Formula	Symmetry	experiment	Theory	Result
VNb2CN2	P-6m2	-	MACE-MPA-0 (machine-learned potential)	V/N 10 Å³ per atom
hexagonal ZrCo6Ge3Si3	P-6m2	-	DFT-LDA	electronic DOS in a window of about ±0.4 eV centered on the Fermi energy 0.694 states/eV per atom
trigonal FeNiAsBr	P3m1	-	DFT-LDA	magnetic moment per atom 0.5 μB/atom
rocksalt VN	-	volume 8.77 Å³/atom (diffraction)	rSCAN	V/N 9 Å³ per atom